Calculated properties

formula; space group; theory; result; measured
rhombohedral MgTe (magnesium telluride); R3m, rhombohedral; PBEsol+D3(BJ); atomic volume 32.9 Å³/atom; MgTe (P63mc): volume 33.00 Å³/atom (diffraction)
tetragonal MgTiZr2C; P4/mmm, tetragonal; PET-OMAD-S (machine-learned potential); "single-crystal elastic constant C44 71.93 GPa; Poisson's ratio (Hill) 0.233; polycrystalline longitudinal elastic wave velocity vl 6.594 km/s; vt (polycrystal) 3.892 km/s; Debye temperature ΘD from the average sound velocity 494.5 K"; -